[HSE06@PBE] Ba2HfPbO6 (No. 123), under biaxial strain of +3% in the (001) plane: calculated electronic band gap = 1.2 eV
[DFT (PBEsol)] AgLi2Sb (Fm-3m): calculated electronic band gap = 0.0 eV
[HSE06@PBE] LiNbS3 (No. 161): calculated electronic band gap = 1.8 eV
[DFT (PBE)] Ru2NbVN4 (No. 8): calculated electronic band gap = 0.0 eV
[PBE0@PBE] SrAs2O6 (No. 162), under 8 GPa pressure: calculated electronic band gap = 6.8 eV
[HSE06@PBE] GaAlN2 (No. 123), uniaxially strained by -3% along [001]: calculated electronic band gap = 2.3 eV
[revTPSS] TiCu (No. 38): calculated electronic band gap = 0.0 eV
[DFT (PBEsol)] TiRuO3 (No. 161), under 10 GPa pressure: calculated electronic band gap = 0.3 eV
[LAK] Hf3NbN4 (No. 221): calculated electronic band gap = 0.0 eV
[WC] Hf8Al4CN3 (No. 164): calculated electronic band gap = 0.0 eV
[HSE06@PBE] CdZn3S3Se (No. 160): calculated electronic band gap = 2.6 eV
[AM05] L12 LaPd3 (Pm-3m): calculated electronic band gap = 0.0 eV [measured: band gap = 0 eV (a metal, no gap)]
[DFT (PBEsol)] PbSrHf2O6 (No. 225), fixed PbSrTi2O6 cell: calculated electronic band gap = 3.4 eV
[r2SCAN meta-GGA] Zr3Ta3Mo2Si4 (Amm2), +1.2% shear strain between [100] and [001]: calculated electronic band gap = 0.0 eV
[HSE06@PBE] Zn2AsBr (P2), -0.8% biaxial strain in the (001) plane: calculated electronic band gap = 1.1 eV
[revPBE] Fe3CoPtNi (No. 99), under biaxial strain of +1% in the (001) plane: calculated electronic band gap = 0.0 eV
[PBE0@PBE] 10H-SiC (No. 156): calculated electronic band gap = 3.6 eV [measured: SiC (2H, P63mc): band gap = 3.33 eV]
[PBE0@PBE] W2Mo2SSe7 (P3m1), -1.5% biaxial strain in the (0001) plane, other dimensions held: calculated electronic band gap = 1.7 eV
[PBE+D3] Sr2Cu3O5 (No. 71), under biaxial strain of -2% in the (100) plane: calculated electronic band gap = 0.0 eV
[DFT (PBEsol)] MgZn3S4 (Pm-3m), at 5 GPa: calculated electronic band gap = 0.0 eV [measured: Zn0.75Mg0.25S (alloy, P63mc): band gap = 3.95 eV (film, 300 K, optical transmission)]
[GLLB-SC] antifluorite Li2Te (Fm-3m), -4.5% uniaxial strain along [001]: calculated electronic band gap = 3.9 eV
[HSE06 hybrid DFT] Hg2AsI (No. 160): calculated electronic band gap = 0.0 eV
[DFT (PBEsol)] Al2InGaO6 (No. 146), under 6 GPa pressure: calculated electronic band gap = 3.4 eV
[HSE06@PBE] ferroelectric LiTaO3: calculated electronic band gap = 5.7 eV [measured: band gap = 4.7 eV]
[r2SCAN meta-GGA] CaCl2-type PtO2, under biaxial strain of -2.4% in the (001) plane: calculated electronic band gap = 0.7 eV [measured: PtO2 (P-3m1): band gap = 1.8 eV (nanostructure, quoted from Jin et al.)]
[DFT (PBE)] BaCaZr2O6 (No. 121), fixed BaCaTi2O6 cell: calculated electronic band gap = 4.1 eV
[HSE06 hybrid DFT] Ti2Sn3O10 (No. 35): calculated electronic band gap = 3.5 eV
[optB88-vdW] CuSb2GaTe5 (No. 156), (0001) biaxial strain, ε∥ = +3.6%, ε⊥ = 0: calculated electronic band gap = 0.0 eV
[HSE06@PBE] SnC (No. 186), under 16 GPa pressure: calculated electronic band gap = 2.3 eV
[PBE0@PBE] CdZnS2 (No. 156): calculated electronic band gap = 3.0 eV
[HSE06@PBE] LaLuSi2O7 (No. 5): calculated electronic band gap = 6.7 eV
[HSE06@PBE] GeSb2Te4, isolated sheet, both in-plane lattice constants changed by +3%: calculated electronic band gap = 0.5 eV